| Crystal | Space group | Case | Method | Remark | Result | measured |
|---|---|---|---|---|---|---|
| YSc2GaN4 | P4/mmm | +1.5% biaxial strain in the (001) plane | GGA-PBE | - | lattice strain Δd/d0 of the (001) planes -0.994 % | - |
| rock-salt SnS | Fm-3m, #225 | +1% biaxial strain in the (001) plane | GGA-PBEsol | - | average volume per atom 24.0 A^3/atom | unstrained SnS (Fm-3m): volume = 24.39 Å³/atom (diffraction) |
| intermetallic CoCuAl | Imma, #74 | at 8 GPa | GGA-PBE | - | electronic density of states near the Fermi level (within about 0.2 eV) 0.575 states/eV per atom; near-EF spin polarization -30.10 %; largest local spin magnetic moment μ_spin 0.896 μB | - |
| OsK2Cl5Br | I4mm, #107 | - | GGA-PBEsol | doubtful: it includes the strain energy of another functional's geometry | formation enthalpy -1.16 eV per atom | - |
| L12 Pt3Ni | - | -1.2% biaxial strain in the (110) plane | PBE+rVV10L | - | electronic density of states near the Fermi level (within about 0.4 eV) 1.447 states/eV per atom; largest local spin magnetic moment μ_spin 0.841 μB | - |
| Mg4H2O5 | P-3m1 | - | r2SCAN+rVV10 | - | theoretical Eg^dir 5.083 eV | - |
| ordered Si0.5Ge2.5N4 | I-4, #82 | -2% biaxial strain in the (001) plane | r²SCAN | - | average electron effective mass 0.25 m_e | - |
| potassium copper selenide KCu4Se3 | P4/mmm, #123 | +2.4% uniaxial strain along [100] | MACE-MPA-0 (machine-learned potential) | - | average volume per atom 20.6 A^3/atom | - |
| intermetallic KMgNdHg | F-43m, #216 | - | GGA-PBEsol | - | density 5.537 g/cm3; average nearest-neighbor distance 3.413 angstrom; unit cell dimension a 7.882 angstrom; mean K-site bond distance (CN = 8) 3.413 angstrom | - |
| ZrTaNb2N4 | P-6m2 | +3% uniaxial strain along [0001] | r2SCAN+rVV10 | - | theoretical bandgap energy 0.00 eV | - |
| InAlAsBi | R3m, #160 | on the lattice of InAlAsSb | PBE+D3(BJ) | without LO-TO splitting | highest-frequency Γ mode without LO–TO splitting 367 cm^-1 | - |
| Al3B5N8 | Amm2, #38 | at 2 GPa | rev-vdW-DF2 | - | average volume per atom 10.3 A^3/atom | - |
| SiO2 | Fd-3m | +1.2% uniaxial strain along [001] | Vashishta (force field) | - | average volume per atom 17.3 A^3/atom | unstrained SiO2 (Fd-3m): volume = 15.04 Å³/atom (diffraction) |
| ordered Hf0.5Ti0.5Ge | Pmma, #51 | -1.5% biaxial strain in the (001) plane | GGA-PBE | - | maximum first-shell bond length around hafnium 2.662 angstrom; lattice strain Δd/d0 of the (001) planes 1.513 % | - |
| Ag2Ti7Mn2O19 | C2/m | - | PBE+U | - | unit cell dimension a 12.15 angstrom; cell parameter along the b axis 3.834 angstrom; unit-cell parameter c 15.85 angstrom; conventional unit cell angle β 102.9 ° | - |
| Ag3IBr2 | P-3m1 | - | AM05 | - | theoretical Eg^dir 0.742 eV | - |
| Ni6HoGe4Si2 | P6/mmm, #191 | - | GGA-PBE | - | unit cell dimension a 5.101 angstrom; unit-cell parameter c 7.812 angstrom | - |
| barium lanthanum nickel oxide BaLaNi2O6 | P4/mmm, #123 | - | GGA-PBE | - | bulk modulus B0 158 GPa | - |
| indium sulfide InS | - | freestanding sheet | GGA-PBEsol | - | theoretical bandgap energy 1.91 eV | - |
| ordered FeTa0.5Nb0.5O4 | Imm2, #44 | - | PBE+U | - | average volume per atom 11.5 A^3/atom | - |
| wurtzite Si0.5Ge0.5 | - | - | LDA | - | bulk modulus B0 86 GPa | - |
| intermetallic AuAl | P4/mmm, #123 | on the lattice of AuIn | LDA | - | electronic density of states near the Fermi level (within about 0.2 eV) 0.309 states/eV per atom; Fermi velocity averaged over the Fermi surface 11.57 10⁵ m/s | - |
| Cu6InBi | Pmm2 | +1.5% biaxial strain in the (001) plane | GGA-PBE | - | unit cell dimension a 4.327 angstrom; cell parameter along the b axis 5.762 angstrom; unit-cell parameter c 5.036 angstrom; density 9.324 g/cm3; average nearest-neighbor distance 2.627 angstrom; minimum first-shell coordination distance d_min of Cu 2.509 angstrom | - |
| zirconium selenide ZrSe2 | P-3m1, #164 | -4.5% uniaxial strain along [11-20] | CHGNet 0.3.0+D3(BJ) (machine-learned potential) | - | ΔE vs. the undeformed cell 4.742 meV per atom; uniaxial stress (tension positive) -1.335 GPa | - |
| Na3VAs2Cl2 | Fmm2 | at 0.5 GPa | GGA-PBE | - | average electron effective mass 0.77 m_e | - |
| intermetallic PdPt2Ni9 | P4/mmm, #123 | - | PET-OMat-S (machine-learned potential) | - | bulk modulus B0 200 GPa | - |
| intermetallic ScZrVMn | Pmmm, #47 | - | GGA-PBEsol | not the ground state | unit cell dimension a 3.283 angstrom; cell parameter along the b axis 4.466 angstrom; unit-cell parameter c 4.607 angstrom; density 5.949 g/cm3; average nearest-neighbor distance 2.772 angstrom; minimum first-shell coordination distance d_min of Mn 2.772 angstrom | - |
| Co2SbAsS2 | P2_1, #4 | -0.8% biaxial strain in the (001) plane | GGA-PBE | - | average volume per atom 15.4 A^3/atom | - |
| ordered Ti0.5Zr0.5SiO4 | I-4m2, #119 | - | GGA-PBEsol | - | average volume per atom 10.3 A^3/atom | - |
| rock-salt BaTe | Fm-3m, #225 | +1.2% uniaxial strain along [001] | r²SCAN | - | average volume per atom 44.9 A^3/atom | unstrained BaTe (Fm-3m): volume = 42.62 Å³/atom (diffraction) |
| PtSSe | P3m1 | - | PBE+D3(BJ) | - | average volume per atom 19.7 A^3/atom | - |
| tantalum molybdenum selenide TaMoSe4 | P-6m2, #187 | +1% biaxial strain in the (0001) plane | revPBE | - | theoretical bandgap energy 0.00 eV | - |